With r²SCAN+U, we obtain for LiMoO2 [C2/m, monoclinic] a net magnetic moment μ of 0.00 μB per atom.
With r²SCAN+rVV10, we obtain for Tl11Sm11In2Se24 [P-3m1, trigonal] (remark: 4f moments left out) a net magnetic moment μ of 0.00 μB per atom.
With r²SCAN+rVV10, we obtain for Na2SnP2 [Pnma, orthorhombic] a net magnetic moment μ of 0.00 μB per atom.
Calculations on CaLaRh2Ge2 [Pmma, orthorhombic] with r²SCAN yield a net magnetic moment μ of 0.00 μB per atom.
Calculations on ThGeI6 [P-31c] with r²SCAN+rVV10 yield a net magnetic moment μ of 0.00 μB per atom.
With GGA-PBEsol, we obtain for NaGdS2 [R-3m, rhombohedral] a net magnetic moment μ of 0.00 μB per atom. Experimentally, it has a saturation moment per atom of 1.8 μB (powder, 0.5 K, SQUID magnetometry).
Calculations on NiAs-type IrSb with r²SCAN yield a net magnetic moment μ of 0.00 μB per atom.
Calculations on Pa2Sb [I4/mmm] with r²SCAN yield a net magnetic moment μ of 0.49 μB per atom.
Calculations on K2PtAs2 [Cmcm] with r²SCAN yield a net magnetic moment μ of 0.00 μB per atom.
With r²SCAN, we obtain for ScNi4Al8 [I4/mmm, tetragonal] a net magnetic moment μ of 0.00 μB per atom.
With GGA-PBE, we obtain for BaAg2Si2 [I4/mmm, tetragonal] a net magnetic moment μ of 0.00 μB per atom.
Calculations on Mg5Co [P63/mmc, hexagonal] with r²SCAN yield a net magnetic moment μ of 0.00 μB per atom.
Calculations on KCu4S3 [P4/mmm, tetragonal] with r²SCAN yield a net magnetic moment μ of 0.00 μB per atom.
Calculations on BaCaPb [Pnma, orthorhombic] with r²SCAN yield a net magnetic moment μ of 0.00 μB per atom.
With GGA-PBE, we obtain for LaCoCu [P-6m2, hexagonal] a net magnetic moment μ of 0.00 μB per atom.
Calculations on monoclinic MoTe2 with r²SCAN+rVV10 yield a net magnetic moment μ of 0.00 μB per atom.
With HSE06+D3, we obtain for PbHg3Si2F18 [P-3, trigonal] a net magnetic moment μ of 0.00 μB per atom.
With r²SCAN, we obtain for LiIrSe2 [P-3m1, trigonal] a net magnetic moment μ of 0.00 μB per atom.
Calculations on Sc2Os [I4/mmm, tetragonal] with GGA-PBE yield a net magnetic moment μ of 0.00 μB per atom.
With r²SCAN+rVV10, we obtain for ErLuCl6 [R-3, rhombohedral] (remark: 4f moments left out) a net magnetic moment μ of 0.00 μB per atom.
Calculations on CoBe3Al2 [Pmna, orthorhombic] with r²SCAN yield a net magnetic moment μ of 0.00 μB per atom.
With GGA-PBE, we obtain for BaLa4Y5 [P-3m1, trigonal] a net magnetic moment μ of 0.00 μB per atom.
Calculations on Pt2Cd3 [P-3m1] with r²SCAN+rVV10 yield a net magnetic moment μ of 0.00 μB per atom.
Calculations on Na2O2 [P63/mmc, hexagonal] with r²SCAN yield a net magnetic moment μ of 0.00 μB per atom.